According to PBEsol, at 300 K with vibrations, D022 Al3Hf has a volume at 300 K with vibrations by PBEsol of 17.10 Å³ per atom.
In experiments on ClFSn (Pnma), the volume is 22.59 Å³/atom (diffraction). According to r2SCAN+rVV10, ClFSn [Pnma] has a volume of 22.1 Å³/atom.
According to DFT-r2SCAN, NaAu4Zn4 [P4/mbm] has a density of 10.60 g/cm³, an energy above competing phases of 10 meV/atom, a cohesive energy of 2.57 eV/atom and a states at Fermi level of 0.26 per eV per atom.
At the r2SCAN+rVV10 level, In2GaPS2 [P3m1] shows a hole mass in the heaviest direction of 2.16 mₑ, a holes' distance to the next band at their edge of 0.79 eV, an electrons' least distance to the next band, among the states near their edge of 1.10 eV, a holes' least distance to the next band, among the states near their edge of 0.69 eV and a mean mass of the heavier carrier of 0.36 mₑ.
According to DFT-r2SCAN, KNbS2 [P63/mmc] has a hole mass in the heaviest direction of 0.67 mₑ, a holes' distance to the next band at their edge of 0.75 eV, an electrons' least distance to the next band, among the states near their edge of 0.00 eV, a holes' least distance to the next band, among the states near their edge of 0.52 eV, a distance from the electrons' edge to the other spin's of 0.00 eV and a distance from the holes' edge to the other spin's of 0.00 eV.
At the DFT-r2SCAN level, BiO6RbTi2 [Amm2] shows a volume of 13.7 Å³/atom.
According to DFT-r2SCAN, cubic F6K2Si [Fm-3m] has an electronic permittivity of 1.86, a lowest optical vibration at Γ of 69 cm⁻¹ and a highest vibration at Γ, with the longitudinal shift of 807 cm⁻¹.
According to r2SCAN+rVV10, NaPdPCl6 [P1] has a theoretical least direct gap of 2.20 eV.
According to DFT (LDA), Pt3B [Cm] has a depth of absorption at 30.4 nm by TDDFT of 10.2 nm, a depth of absorption at 58.4 nm by TDDFT of 4.8 nm, a reflectance at 30.4 nm by TDDFT of 2.69 % and a reflectance at 58.4 nm by TDDFT of 23.5 %.
At the DFT-HSE06 level, AlHTe2 [Pm] shows a theoretical least direct gap of 2.22 eV.
Experimentally, ClRhSe (P63mc) has a band gap of 1.4 eV (powder, 295 K, transmission EELS onset). According to DFT-HSE06, ClRhSe [P63mc] has a theoretical band gap of 2.20 eV.
At the DFT-r2SCAN level, CeCuMgNi3 [R3m] shows a formation energy of -0.27 eV/atom.
According to DFT-HSE06, Cs2O6S2 [P63mc] has a theoretical band gap of 7.05 eV.
At the DFT-r2SCAN level, BP2Ti6 [P-62m] shows a lowest plasma frequency of any direction of 1.38 eV, a highest plasma frequency of any direction of 3.40 eV, a root-mean-square Fermi velocity of 3.17 10⁵ m/s, a resistivity times mean free path of 31.4 10⁻¹⁶ Ω m², a resistivity times mean free path, along the best axis of 14.4 10⁻¹⁶ Ω m² and a resistivity times mean free path, along the worst axis of 77.1 10⁻¹⁶ Ω m².
At the a learned potential, quasi-harmonic to first order, on a structure that the potential relaxed and DFT didn't level, La3Ce2Ru3Al2 [I213] shows a mean linear thermal expansion at 300 K by a learned potential of 7.2 10⁻⁶/K, a mean linear thermal expansion from 300 to 1000 K by a learned potential of 7.5 10⁻⁶/K, a mean Grüneisen parameter at 300 K by a learned potential of 0.92, a thermal pressure coefficient at 300 K by a learned potential of 1.54 MPa/K, a thermal expansion along a at 300 K by a learned potential of 7.2 10⁻⁶/K and a thermal expansion along b at 300 K by a learned potential of 7.2 10⁻⁶/K.
According to DFT-r2SCAN, V2ReTc [Fm-3m] has a phonon-limited resistivity at 300 K of 8.1 μΩ cm.
At the DFT-r2SCAN level, HMoN2 [P3m1] shows a density of 5.26 g/cm³, a cohesive energy of 4.68 eV/atom and a states at Fermi level of 0.39 per eV per atom.
At the DFT-r2SCAN level, Al4LaLi2 [R-3m] shows a resistivity at 300 K of a square wire 8 nm wide in r2SCAN of 51.4 μΩ cm.
According to r2SCAN+rVV10, H2ILuO5 [P1] has a volume of 11.7 Å³/atom.
At the r2SCAN+D4 level, ClHgI [Pmm2] shows a volume of 34.8 Å³/atom.
At the DFT-r2SCAN level, CuPSe [C2221] shows a volume of 19.2 Å³/atom.
At the r2SCAN, for the best-conducting or the mean polarisation level, Lu3N2 [R-3m] shows an energy of the lowest plasmon for the best-conducting or the mean polarisation of 14.87 eV.
At the DFT-r2SCAN level, In3LiMg2 [Pmma] shows a net magnetic moment of 0.00 μB/atom.
According to r2SCAN+rVV10, F11PSi2 [P3m1] has a density of 2.30 g/cm³, an energy above competing phases of 18 meV/atom and a cohesive energy of 4.78 eV/atom.